1. PtPdZn2 (Cmcm), (001) surface, 8.1 Å film: PET-OMAD-S (machine-learned potential) E_surf 1.55 J m-2
2. rutile GeO2(100) (P4_2/mnm, #136), thickness t = 13.3 Å: DFT (PBEsol) average nearest-neighbor distance ⟨dNN⟩ 1.864 Å, separation of the film's two opposite outermost atomic planes 13.03 Å, shortest interatomic distance d_min 1.822 Å
3. Cs2TiCl4Br2(110) (Imm2, #44), thickness t = 18.0 Å: DFT (PBE) (remark: doubtful: it includes the strain energy of another functional's geometry) E_surf 0.04 J m-2
4. TaInS2(11-20) (P-6m2, #187), thickness t = 9.8 Å: DFT (PBE) (remark: doubtful: it includes the strain energy of another functional's geometry) E_surf 1.08 J m-2
5. Ir2B3(100) (C2/m, #12), thickness t = 15.7 Å: DFT (r2SCAN) calculated bandgap energy 0.00 eV
6. B2 TiRu(110), thickness t = 12.9 Å: vdW-DF-cx mean density of states in a window of roughly ±0.2 eV centred on EF 0.631 states/eV per atom
7. WMo2ReSe8 (Imm2, #44): optB88-vdW (remark: doubtful: it includes the strain energy of another functional's geometry) formation energy per atom -0.49 eV atom⁻¹
8. CrRu2O6, sheet: DFT (LDA) mean density of states in a window of roughly ±0.4 eV centred on EF 0.936 states/eV per atom, spin polarisation near the Fermi level 14.85 %, maximum spin magnetic moment on a single atom 1.602 μ_B
9. TiNbO4(100) (I-4m2, #119), thickness t = 3.9 Å: DFT (PBEsol) mean density of states in a window of roughly ±0.2 eV centred on EF 0.425 states/eV per atom
10. Na2SeO4 (Fddd): PBE0@PBE calculated bandgap energy 6.02 eV
11. B1 CsI(001), thickness t = 7.6 Å: HSE06@PBE VBM depth below vacuum 6.12 eV [experiment: CsI (Pm-3m): ionisation energy 6.4 eV (photoemission threshold)]
12. rhombohedral Sb(0001) (R-3m, #166), thickness t = 11.1 Å: PBE+D4 (remark: doubtful: it includes the strain energy of another functional's geometry) E_surf 0.39 J m-2
13. TiO2 (Pnma), (001) surface, 13.5 Å film: DFT (PBEsol) VBM depth below vacuum 6.65 eV [experiment: TiO2 (P42/mnm): ionisation energy 7.36 eV (single crystal, (001) face, photoelectron spectroscopy)]
14. In3AlO6 (R3, #146), Zr_Al, 1 of 4 replaced: SCAN (remark: doubtful: it includes the strain energy of another functional's geometry) substitutional energy -0.27 eV
15. SnGe3O8 (C2, #5): DFT (PBEsol) V/N 15.4 Å³/atom
16. Li5In4 (P-3m1, #164), Al_In (next to 3 In and 11 Li), 1 of 16 replaced: PET-MAD-S 1.6 (machine-learned potential) substitutional energy 0.55 eV
17. ZrNCl, neutral V_N in a sheet, relative to the pure elements, supercell of 24 atoms: AM05 (remark: doubtful: it includes the strain energy of another functional's geometry) ΔEf 3.48 eV
18. B1 PbSe: AM05 calculated width of the largest electronic gap close to EF 0.401 eV, calculated energy separation between the highest filled and lowest empty states 0.401 eV [experiment: band gap 0.28 eV (cubic)]
19. YB2C2 (C2/m, #12), neutral H_i, 30 atoms per supercell: DFT (r2SCAN) maximum change in position of a host atom 0.192 Å
20. GeSiO4 (P2_1, #4), neutral V_O (site 4 of 4), relative to the pure elements, supercell of 24 atoms: PBE+D3(BJ) (remark: doubtful: it includes the strain energy of another functional's geometry) ΔEf 3.88 eV
21. BiSbSe2Te (Cm, #8): HSE06@PBE calculated bandgap energy 0.73 eV [experiment: BiSbSe2Te (alloy, R-3m): band gap 0.16 eV (300 K, onset of infrared transmittance)]
22. NaLiTa2O6 (R3, #146): DFT (PBEsol) elastic constant C44 78.75 GPa, polycrystalline Poisson's ratio ν (Hill average) 0.227, longitudinal wave velocity of the polycrystalline aggregate 5.690 km/s, isotropic aggregate VS 3.383 km/s, Debye temperature ΘD from the average sound velocity 496.7 K
23. KCuTiN2 (P-4m2, #115), Sr_K, 16.7% Sr substitution: DFT (PBEsol) lattice parameter along the a axis 3.557 Å, c lattice constant 6.026 Å, doped-site bond distance d_avg, averaged over the 6 nearest neighbours 2.758 Å, relative change in mean atomic volume -1.388 %
24. Cu(110), thickness t = 7.5 Å: EAM (force field) E_surf 1.41 J m-2 [experiment: Cu (Fm-3m): mean surface energy 1.72 J/m² (solid at melting point)]